Task: estimate the PET-OMat-S+D3(BJ) (machine-learned potential) result for AgNa2Cl3 [Immm, #71] (+2% biaxial (001) strain at constant perpendicular cell length) (remark: without LO-TO splitting).
Answer: top zone-centre optical mode 178 cm^-1

Q: What does PBEsol give for PdFe4Ti [F-43m, #216] (at the lattice parameters of ZrFe4Pd) (remark: doubtful; without LO-TO splitting)?
A: The top zone-centre optical mode is 369 cm^-1.

Q: What does PET-MAD-S 1.6 (machine-learned potential) give for Ag2Ca2SeTeF2 [P4mm, #99] (at the lattice parameters of Sr2Ag2SeTeF2) (remark: without LO-TO splitting)?
A: The top zone-centre optical mode is 256 cm^-1.

Q: What does PET-MAD-S 1.6 (machine-learned potential) give for ScLa4 [R-3m, #166] (2 GPa) (remark: without LO-TO splitting)?
A: The top zone-centre optical mode is 141 cm^-1.

Task: estimate the r2SCAN+D3(BJ) result for LiAlSe2O8 [C2/m] (remark: without LO-TO splitting).
Answer: top zone-centre optical mode 1003 cm^-1

Q: What does PBEsol give for Cd3PbSe3Te [Pmm2, #25] (+1.5% equibiaxial strain in (010)) (remark: without LO-TO splitting)?
A: The top zone-centre optical mode is 174 cm^-1.

Q: What does r2SCAN give for Hg4SnSe5 [I-4, #82] (at the lattice parameters of SnCd4Se5) (remark: without LO-TO splitting)?
A: The top zone-centre optical mode is 171 cm^-1.

Q: What does r2SCAN give for Ta2ZrC2 [Immm, #71] (remark: without LO-TO splitting)?
A: The top zone-centre optical mode is 646 cm^-1.

Q: What does PET-OMat-S (machine-learned potential) give for NiPdZn2 [P4/mmm, #123] (remark: without LO-TO splitting)?
A: The top zone-centre optical mode is 232 cm^-1.

Q: What does PBEsol give for Al6WMoTi4 [C2/m, #12] (-0.8% [010] uniaxial strain) (remark: without LO-TO splitting)?
A: The top zone-centre optical mode is 364 cm^-1.

Task: estimate the r2SCAN result for Ga2Ir2La [I4/mmm, #139] (remark: without LO-TO splitting).
Answer: top zone-centre optical mode 249 cm^-1

Task: estimate the PBEsol result for In3Al2N2P3 [R3m] (-1.2% uniaxial strain along [1-100]) (remark: without LO-TO splitting).
Answer: top zone-centre optical mode 685 cm^-1

Q: What does rigid-ion Morse (force field) give for rutile tin dioxide (-3.6% biaxial (100) strain at constant perpendicular cell length) (remark: without LO-TO splitting)?
A: The top zone-centre optical mode is 949 cm^-1.
In the lab, unstrained SnO2 (rutile, P42/mnm) shows a highest zone-centre phonon of 779.5 cm⁻¹ (powder, 80 K, Raman spectroscopy).

Q: What does PBEsol give for ZrSc3 [Cmmm, #65] (remark: without LO-TO splitting)?
A: The top zone-centre optical mode is 201 cm^-1.

Q: What does PBEsol give for Ga2CdZr [P4/mmm, #123] (1.5 GPa) (remark: without LO-TO splitting)?
A: The top zone-centre optical mode is 222 cm^-1.

Q: What does SevenNet-l3i5 (machine-learned potential) give for IrTiGeSi [Cmmm, #65] (remark: without LO-TO splitting)?
A: The top zone-centre optical mode is 350 cm^-1.